| crystal | space group | system | functional | remark | result | expt. |
|---|---|---|---|---|---|---|
| calcium rhodium germanide (CaRh2Ge2) | #129 | (100)-oriented surface, 4.2 Å film | SOGGA | - | density of states within about 0.2 eV of the Fermi level 0.561 states/eV per atom | - |
| AlGe2Sb | #122 | - | r2SCAN | - | elastic Debye temperature 317.9 K | - |
| CuPt-ordered InGaSb2 | R3m | (11-20) surface, 8.9 Å film | PBEsol | - | surface energy 0.46 J/m² | - |
| UCo5Si3 | P4/mmm | Ru substituting for Co (14-fold site), 5% Ru | PBEsol | - | lattice constant a 3.771 Å; lattice constant c 7.848 Å; mean distance from the doped site to its 14 nearest neighbours 2.558 Å; change in volume per atom -0.040 % | - |
| ruthenium monoboride | #71 | (100)-oriented surface, 8.7 Å film | GAM | - | work function 4.66 eV | - |
| calcium scandium boride (CaScB4) | #191 | - | PET-OMAD-S (machine-learned potential) | without LO-TO splitting | top optical phonon 669 cm⁻¹ | - |
| ZrS3 | P21/m | Co substituting for S (site 1 of 3), 1 in 24 | HSEsol | doubtful | calculated widest gap near the Fermi level 0.581 eV | undoped ZrS3 (P21/m): band gap = 1.91 eV |
| intermetallic Mo2Ru3Ni | #187 | tungsten incorporated on the molybdenum sublattice (W_Mo), 25% W | HSE06 | doubtful | net spin moment of the cell 2.266 μB; largest spin moment on one atom 0.997 μB | - |
| tantalum tungsten molybdenum phosphide (TaW2MoP4) | #187 | - | optB88-vdW | - | density of states within about 0.2 eV of the Fermi level 0.415 states/eV per atom | - |
| SrZn | - | (001) film, about 12 Å thick, with Si for the outermost Zn | HSE06 | - | calculated band gap 0.00 eV | - |
| ZrH2S2 | #12 | - | PET-OMAD-S+D3(BJ) (machine-learned potential) | - | shear modulus (Hill average) 14.42 GPa; Young's modulus (Hill average) 34.96 GPa; Poisson's ratio (Hill average) 0.212 | - |
| ZrS2 | Fd-3m | (001) surface, 10.3 Å film | HSE06 | - | mean distance to the nearest neighbour 2.483 Å; distance between the film's outermost nuclei 8.201 Å; shortest distance between two atoms 2.438 Å | - |